[r2SCAN+SOC] HfNbInC (space group P3̄m1): density of states N(E) averaged over approximately EF ± 0.4 eV = 0.324 states/eV per atom
[HISS] CdIn₂S₂Se₂ (space group C2): calculated largest energy gap near the Fermi level = 2.520 eV, calculated gap between the highest occupied and lowest unoccupied levels = 2.520 eV; vs experiment: CdIn2S2Se2 (phase not stated): band gap = 1.95 eV (298 K)
[r2SCAN meta-GGA] (110)-oriented Hf₄CuZn₃ surface (space group P4/mmm), 6.8 Å thick film: work function = 4.31 eV
[r2SCAN+SOC] Ca2HfPt7P3 (space group I-4m2), neutral Pt vacancy (site 4 of 4), 26-atom cell: density of states N(E) averaged over approximately EF ± 0.4 eV = 0.319 states/eV per atom
[r2SCAN meta-GGA] Ti₅B₆ (space group Cmmm), zirconium incorporated on the titanium sublattice (Zr_Ti) (site 3 of 3), 1 out of 20: lattice parameter along the a axis = 3.048 Å, cell length b = 22.35 Å, lattice parameter c = 3.280 Å, average distance from the dopant site to its 7 nearest neighbors = 2.446 Å, ΔV_atom/V_atom = 1.454 %
[r2SCAN+D3(BJ)] Rb2NaRuF6 (space group Fm-3m): density of states N(E) averaged over approximately EF ± 0.2 eV = 0.799 states/eV per atom, spin polarization near the Fermi level = -100 %, highest spin magnetic moment among all atomic sites = 0.702 μ_B
[DFT-LDA] Na5H4F (space group R-3m), neutral Na interstitial, 30-atom cell (remark: doubtful): calculated largest energy gap near the Fermi level = 2.708 eV
[GAM] Ag₇In₂Sn (space group Cm) (remark: doubtful): mixing energy relative to Ag₇Sn₃ and Ag₇In₃ in the C2/m structure = -2.191 meV/atom
[optB88-vdW] Hf₂ZrIn₃, slab cut parallel to the (010) plane, ~13 Å thick ({110} of the parent tetragonal lattice), outermost In replaced by Sn: work function = 3.87 eV
[BEEF-vdW] Ir₄Co (space group I4/m): density of states N(E) averaged over approximately EF ± 0.4 eV = 1.131 states/eV per atom, spin polarization near the Fermi level = -6.12 %, highest spin magnetic moment among all atomic sites = 1.464 μ_B
[r2SCAN meta-GGA] K₂LiBO₃ (space group C2), neutral potassium monovacancy (V_K) (14-fold site), cell size N_atoms = 28: total spin magnetic moment of the cell = 1 μ_B, highest spin magnetic moment among all atomic sites = 0.128 μ_B
[vdW-DF2] Ti4AuSbN2 (space group P-6m2), Sn substituting for Sb, 1 in 4: density of states N(E) averaged over approximately EF ± 0.4 eV = 0.747 states/eV per atom
[HISS] (010)-oriented CsTlCu₂Cl₄ surface (space group I222), 11.9 Å thick film: calculated Eg = 5.00 eV
[HSE06+D3(BJ)] TaSe2 (space group Cmce), sheet, 3 layers: work function = 5.60 eV; vs experiment: TaSe2 (P63/mmc): work function = 5.5 eV (film, 4 layers, in-situ ultraviolet photoemission)
[N12-SX] (110)-oriented Rb₂TeSe₂ surface (space group Cmc2₁), 19.0 Å thick film: calculated lowest direct bandgap = 1.839 eV
[DFT (PBEsol)] Ba4Mg2AsO5 (space group P1), middle pair (remark: doubtful): pairwise interaction energy ΔE_int (positive = repulsive) = -2.244 eV
[vdW-DF3-opt2] ScHfGe4 (space group Amm2): density of states N(E) averaged over approximately EF ± 0.2 eV = 0.298 states/eV per atom
[HISS] In2Te5 (space group C2/m), sheet, 2 layers: calculated lowest direct bandgap = 2.074 eV
[DFT (PBEsol)] MgY₂AlN (space group P4/mmm), neutral yttrium-on-aluminum antisite (Y_Al), 30-atom cell, chemical potentials of the pure elements: ΔEf = 3.69 eV
[rev-vdW-DF2] Ta₅Al₃ (space group Fmmm), neutral tantalum monovacancy (V_Ta) (11-fold site), cell size N_atoms = 32: density of states N(E) averaged over approximately EF ± 0.4 eV = 0.567 states/eV per atom
[r2SCAN meta-GGA] MgCd₄S₂Se₃ (space group Cm), nitrogen incorporated on the sulfur sublattice (N_S) (next to 4 Cd), 1 out of 6: energy of substitution = 4.19 eV
[HSE12] (112̄0)-oriented FrLuS₂ surface (space group P6₃/mmc), 7.9 Å thick film: calculated lowest direct bandgap = 3.441 eV
[mBEEF] YAg₆Al₄ (space group P6̄m2), indium incorporated on the silver sublattice (In_Ag) (11-fold site), 1 out of 18 (remark: doubtful): density of states N(E) averaged over approximately EF ± 0.4 eV = 0.269 states/eV per atom
[LC-ωPBE] Ag₄Cd₂SnGeS₈ (space group Pm) (remark: doubtful: it includes the strain energy of another functional's geometry): mixing energy relative to Ag₂CdGeS₄ and Ag₂CdSnS₄ in the Pmn21 structure = 2.263 meV/atom
[DFT-LDA] CuGePSe (space group R3m), antimony incorporated on the selenium sublattice (Sb_Se), 1 out of 13 (remark: doubtful: it includes the strain energy of another functional's geometry): energy of substitution = 1.44 eV
[DFT-LDA] Sc3In2Te6 (space group C2/m), Bi substituting for In, 1 in 6: density of states N(E) averaged over approximately EF ± 0.4 eV = 0.175 states/eV per atom
[r2SCAN meta-GGA] MgHgTe₂ (space group I4̄2d), chlorine incorporated on the tellurium sublattice (Cl_Te), 1 out of 20 (remark: doubtful): energy of substitution = -0.46 eV
[mBEEF] AgCuAl3 (space group I4mm), (110) surface, 7.9 Å film (remark: doubtful: it includes the strain energy of another functional's geometry): γ_surf = 1.16 J/m²
[DFT (PBEsol)] Tl₂ZnSiTe₄ (space group I4̄2m), neutral zinc monovacancy (V_Zn), 32-atom cell, chemical potentials of the pure elements: ΔEf = 1.95 eV
[DFT-LDA] BaIrRhCu (space group R3m), (11-20) surface, 8.7 Å film: net magnetization = 0.00 μB/atom
[LAK] TaCoAl2 (space group P4/mmm), neutral Al-on-Co antisite, 32-atom cell: density of states N(E) averaged over approximately EF ± 0.4 eV = 0.337 states/eV per atom, spin polarization near the Fermi level = 0.04 %, total spin magnetic moment of the cell = 4.55 μ_B, highest spin magnetic moment among all atomic sites = 1.060 μ_B
[r2SCAN meta-GGA] Na₄BaAs₂ (space group R3̄m), neutral barium-on-sodium antisite (Ba_Na) (11-fold site), 28-atom cell, chemical potentials of the pure elements: ΔEf = 0.33 eV